{"formula": "OsSr3LiO6", "sg": "R-3c, #167", "xc": "HSE06", "calculated energy band gap [eV]": 2.8}
{"formula": "CuO", "sg": "Cccm, #66", "xc": "HSEsol", "calculated energy band gap [eV]": 2.4}
{"formula": "AgF2", "sg": "I2_12_12_1, #24", "xc": "HSE06", "calculated energy band gap [eV]": 2.6, "measured": "AgF2 (alpha-AgF2, Pbca): band gap 2.2 eV (ceramic, spectroscopic ellipsometry)"}
{"formula": "ZnNaAs", "sg": "P4/nmm, #129", "xc": "HSE06", "calculated energy band gap [eV]": 1.2}
{"formula": "PrEuTiO4", "sg": "P21/c", "xc": "r²SCAN+U", "remark": "4f levels left out", "calculated energy band gap [eV]": 0.2}
{"formula": "Fe4LiNa3O12", "sg": "R3, #146", "xc": "HSE06", "calculated energy band gap [eV]": 2.3}
{"formula": "Si2Sb3", "sg": "P-3m1, #164", "xc": "r²SCAN+rVV10", "calculated energy band gap [eV]": 0.0}
{"formula": "ZnPt4Pd6Co4", "sg": "I4/mmm, #139", "xc": "PBEsol", "calculated energy band gap [eV]": 0.0}
{"formula": "SnCa2PF3", "sg": "Pmmn, #59", "xc": "r2SCAN", "calculated energy band gap [eV]": 0.0}
{"formula": "Ba4CoFeN4", "sg": "P4/mmm", "xc": "r2SCAN", "calculated energy band gap [eV]": 0.0}
{"formula": "Ta2Zr3N4", "sg": "P6_3/mmc, #194", "xc": "PBEsol", "calculated energy band gap [eV]": 0.0}
{"formula": "GeTeSe", "sg": "P2_1/c, #14", "xc": "r²SCAN+rVV10", "calculated energy band gap [eV]": 0.8}
{"formula": "Sc3Se4", "sg": "Cmmm, #65", "case": "ISPIN = 1", "xc": "r²SCAN+rVV10", "calculated energy band gap [eV]": 0.0}
{"formula": "Be3CoO", "sg": "P-4m2, #115", "xc": "PBEsol", "calculated energy band gap [eV]": 0.0}
{"formula": "PO2F", "sg": "P2_1, #4", "xc": "HSE06", "calculated energy band gap [eV]": 7.7}
{"formula": "seifertite (SiO2)", "sg": "Pbcn", "xc": "HSE06", "calculated energy band gap [eV]": 7.9, "measured": "SiO2 (amorphous, fused silica): band gap 9.0 eV (298 K)"}